Simulation summary

Crystal	Space group	System	Method	Remark	Result	experiment
Ba₂YbSbO₆	Fm3̄m, No. 225	-	MACE-MPA-0+D3(BJ) (machine-learned potential)	-	atomic volume 15.3 A^3/atom	volume 14.65 Å³/atom (diffraction)
TaNb₃O₈	Pmmm, No. 47	biaxially strained by +1.5% in the (001) plane, cell otherwise fixed	GGA-PBEsol	-	N(E) within ~0.4 eV of EF 0.491 states/eV per atom; E_strain 9.469 meV per atom; mean in-plane normal stress in the tension-positive convention 8.845 GPa	-
Rb₂LuAgI₆	Fm3̄m, No. 225	in the K₂LuAgI₆ lattice	GGA-PBEsol	-	direction-averaged hole mass mh (harmonic mean) 0.462 m0	-
Fe₃Co	Cmmm, No. 65	under uniaxial strain of -1.5% in the [001] direction	MEAM (force field)	-	E_strain 1.794 meV per atom; uniaxial stress (tension positive) -3.264 GPa	-
γ-Nb₄N₃	-	(110) in-plane biaxial strain of +1.5%	SCAN	-	N(E) within ~0.2 eV of EF 0.363 states/eV per atom; E_strain 8.791 meV per atom; mean in-plane normal stress in the tension-positive convention 8.034 GPa	-
BaSrZr2O6	Fm-3m	+0.8% biaxial strain in the (111) plane	GGA-PBEsol	-	calculated direct gap Eg,dir 3.092 eV	-
Ge₃Si₅	Pmm2, No. 25	(001) in-plane biaxial strain of +2%	GGA-PBEsol	-	lowest zone-centre optic mode frequency (negative when imaginary) 79.42 cm-1	-
NaLiMn₂S₄	Pmm2, No. 25	(001) in-plane biaxial strain of +0.5%	GGA-PBE	not the ground state	cell length a 3.497 Å; unit-cell edge length b 5.320 Å; lattice parameter c 7.623 Å; D_calc 3.138 g cm⁻³; mean NN distance 2.463 Å; minimum distance from Na to its nearest neighbors 2.677 Å	-
CsInO₂	P6₃/mmc, No. 194	pressure: 16 GPa	GGA-PBEsol	-	cell length a 3.289 Å; lattice parameter c 12.58 Å; D_calc 7.883 g cm⁻³; mean NN distance 2.341 Å; minimum distance from Cs to its nearest neighbors 2.802 Å; longest Cs–X distance (X = first-shell neighbor) 2.802 Å	-
hexagonal ZnSe	-	-	GGA-PBE	without LO-TO splitting	highest phonon wavenumber at q = 0 (without LO–TO splitting) 201 cm-1	ZnSe (zincblende, F-43m): highest zone-centre phonon 207 cm⁻¹ (Raman scattering)
GeTiO₃	Pm3̄m, No. 221	-	AM05	-	calculated band-gap energy 1.97 eV	-
Ag₃Bi	Pm3̄m, No. 221	-	LAK	-	atomic volume 22.7 A^3/atom	-